Ca3Ge2P4 (P21/c): calculated and measured properties

Volume. Calculations give 22.41 Å³/atom with r²SCAN+rVV10 and 22.67 Å³/atom with r²SCAN. Experiment gives 22.60 Å³/atom (diffraction).